First-principles data

Within DFT-r2SCAN, Fe9Co7 (space group Pm-3m) is found to have a volume of 11.4 Å³ per atom.
orthorhombic LaScO3 was studied in DFT-r2SCAN, where its volume equals 13.3 Å³ per atom. In the lab, it shows a volume of 13.31 Å³/atom (diffraction).
Mg2CdS3 (space group Cmc21) was studied in r2SCAN+rVV10, where its volume equals 23.3 Å³ per atom.
Within DFT-r2SCAN, Fe2CoAl (space group P4/nmm) is found to have a volume of 11.7 Å³ per atom.
Within DFT-r2SCAN, Ca2NiIrI (space group P-6m2) is found to have a volume of 24.9 Å³ per atom.
CuCo4Se8 (space group F-43m) was studied in DFT-r2SCAN, where its volume equals 18.5 Å³ per atom.
Within HSEsol, Ga2AlAsSe3 (space group P1) is found to have a volume of 23.4 Å³ per atom.
ordered ZnTe0.8S0.2 (space group I-4) was studied in DFT-r2SCAN, where its volume equals 26.5 Å³ per atom.
CaV4O6 (space group Cmcm) was studied in DFT-r2SCAN, where its volume equals 10.3 Å³ per atom.
Within DFT-r2SCAN, La2ThSe5 (space group Pnma) is found to have a volume of 27.6 Å³ per atom.
Tl2SrO4 (space group Pnma) was studied in r2SCAN+rVV10, where its volume equals 14.4 Å³ per atom. Experimentally, Tl2SrO4 (Pnma) has a volume of 14.27 Å³/atom (diffraction).
Within DFT-r2SCAN, SrNiO3 (space group Pm-3m) is found to have a volume of 10.9 Å³ per atom.
Within DFT-r2SCAN, PuPt3 (space group Pm-3m) is found to have a volume of 17.7 Å³ per atom. In experiments on it, the volume is 17.29 Å³/atom (diffraction).
Within DFT-r2SCAN, CaZrN2 (space group R-3m) is found to have a volume of 13.3 Å³ per atom.
CaZn5 (space group P6/mmm) was studied in DFT-r2SCAN, where its volume equals 17.0 Å³ per atom.
Within DFT-HSE06, CaB2O4 (space group Pbcn) (no spin) is found to have a volume of 11.2 Å³ per atom. In the lab, CaB2O4 (Pbcn) shows a volume of 10.98 Å³/atom (diffraction).
CdAl4Sb4S (space group I-4) was studied in DFT-r2SCAN, where its volume equals 28.1 Å³ per atom.
Si3C (space group P-4m2) was studied in DFT-r2SCAN, where its volume equals 14.7 Å³ per atom.
Mn3FeGe2 (space group Ibam) was studied in r2SCAN+rVV10, where its volume equals 14.4 Å³ per atom.
ordered MgTe0.5Se0.5 (space group R3m) was studied in DFT-r2SCAN, where its volume equals 29.9 Å³ per atom.
HfCu4Cd (space group F-43m) was studied in DFT-r2SCAN, where its volume equals 14.1 Å³ per atom.
Within DFT-r2SCAN, Cu2InGaTe4 (space group I-4) is found to have a volume of 28.8 Å³ per atom.
InCr3Re2Se8 (space group R-3m) was studied in DFT-r2SCAN, where its volume equals 21.9 Å³ per atom.
Within r2SCAN+rVV10, Hg2TeO4 (space group P21/c) is found to have a volume of 16.6 Å³ per atom.